Computed values

Compound	Space group	Case	Functional	Remark	Result	experiment
FeSr2O4	I4/mmm	-	GGA-PBE	-	a-axis length 3.868 Å; lattice parameter c 12.44 Å; theoretical density 5.266 g/cm^3; ⟨dNN⟩ 2.102 Å; smallest interatomic separation 1.934 Å	a = 3.846, c = 12.374 Å (1.8 K, neutron powder diffraction)
V3TaP4	Cm	-	SevenNet-l3i5 (machine-learned potential)	-	Voigt–Reuss–Hill shear modulus 75.26 GPa; aggregate Young's modulus Y (VRH) 198.2 GPa; largest normal-mode wavenumber at the simulation cell's Brillouin-zone center 388.9 cm-1	-
ZnMg7O8	P2/m	Mg-site Li (Li_Mg) (site 3 of 5), 14.3% Li	GGA-PBEsol	-	a-axis length 5.132 Å; lattice parameter b 2.987 Å; lattice parameter c 9.849 Å; average bond length at the dopant site (6 nearest neighbors) 2.137 Å; ΔV/V (per-atom volumes) -1.296 %	-
TaN	P-3m1	neutral N vacancy, 36-atom cell	GGA-PBEsol	-	average outward movement of the atoms coordinating the defect site 0.032 Å; largest displacement magnitude among host-lattice atoms 0.034 Å	-
Y2ScAlN4	P2/m	-	revPBE	doubtful	conduction-band effective mass 0.22 m0	-
rhombohedral Sb	R-3m	Pb substituting for Sb, under -1% of biaxial strain in the (0001) plane, 3.12% Pb	GGA-PBEsol	-	N(E) within ~0.4 eV of EF 0.274 states/eV per atom	-
PdHfSi	-	film with its surfaces parallel to the (001) planes, about 11 Å thick, with Ta for the outermost Si	DFT-LDA	-	work function Φ 3.49 eV	-
Sn2Si4C5Ge	Pm	Al substituting for Sn (4-fold site), 1 in 4	PET-MAD-S 1.6 (machine-learned potential)	-	ΔE_sub -1.39 eV	-
Al3NPAs(11-20) surface	P3m1	5.5 Å film	HSEsol	-	computed bandgap 1.37 eV	-
ilmenite lithium niobate	-	-	GGA-PBEsol	-	V/N 11.0 Å³/atom	volume = 11.26 Å³/atom (diffraction)
WTaGeSi3	Amm2	-	SevenNet-l3i5 (machine-learned potential)	-	frequency of the lowest Γ-point optical mode (negative values denote imaginary frequencies) 78.23 cm-1	-
ZnMgO2	P3m1	-	HSE	-	computed maximum gap around the Fermi energy 3.391 eV; computed E_gap (HOMO-LUMO) 3.391 eV	Mg0.5Zn0.5O (alloy): band gap = 4.5 eV (film)